Simulation summary

| formula | space group | case | measured | method | remark | result |
|---|---|---|---|---|---|---|
| Zn2Rh2Ir2TiTa | #115 | superlattice, 1/1 stacking | - | LDA | doubtful: it includes the strain energy of another functional's geometry | formation energy -0.7 eV per atom |
| InAlAu2Hf4 | #123 | superlattice, 1/1 stacking | - | TPSS | doubtful: it includes the strain energy of another functional's geometry | formation energy -0.4 eV per atom |
| WVO4 | #11 | superlattice, 4/4 stacking | - | r²SCAN | - | degree of spin polarisation around E_F 66.45 %; highest spin magnetic moment among all atomic sites 1.205 μ_B |
| SnSeS | #7 | superlattice, 2/2 stacking | SnSeS (alloy, P-3m1): band gap 1.59 eV (nanostructure, diffuse reflectance) | evGW@r2SCAN | doubtful: the k-mesh, or the interpolation on it, may be too coarse | calculated band gap E_g 3.3 eV |
| lutetium oxybromide | - | freestanding sheet, bilayer, 0° twist, Br atop Br | - | vdW-DF-C09 | - | interlayer binding energy of the bilayer 0.209 J/m² |
| B2 WMo | #221 | superlattice, 1/1 stacking | - | EAM (force field) | - | average volume per atom 16 Å3/atom |
| ZnRbAs | #194 | - | - | r²SCAN | - | Debye temperature from elastic constants 257.3 K |
| Ga2Se2Te | #109 | - | - | BEEF-vdW | doubtful | electron effective mass 0.41 mₑ |
| CoPt3Al2 | Cm | - | - | OFR2 | doubtful: it includes the strain energy of another functional's geometry | formation energy -0.6 eV per atom |
| silver(I,III) oxide | #12 | - | AgO (C2/c): volume 13.33 Å³/atom (diffraction) | vdW-DF-C09 | - | average volume per atom 13 Å3/atom |
| ZnMgO2 | #129 | superlattice, 2/2 stacking | - | HSE | - | average volume per atom 10 Å3/atom |
| Sn4CuNi | #123 | - | - | BEEF-vdW | - | mean density of states in a window of roughly ±0.4 eV centred on E_F 0.402 states/eV per atom |
| RhCuZr2 | #65 | superlattice, 2/2 stacking | - | r²SCAN | - | net magnetization 0.1 μB/atom |
| Hf3GeN | #63 | - | - | r²SCAN | - | a-axis lattice constant 3.422 Å; b 11.03 Å; lattice parameter c 8.490 Å; crystal density 12.89 g/cc; mean nearest-neighbour distance 2.338 Å; average distance d_avg from Ge to the 8 nearest atoms 2.768 Å |
| Ba2HFI2 | #11 | superlattice, 2/2 stacking | - | LDA | - | directional harmonic mean hole mass ⟨1/m_h*⟩⁻¹ 1.213 mₑ |
| RhCoCr4 | #216 | superlattice, 1/1 stacking | - | HSE | - | calculated band gap E_g 0.0 eV |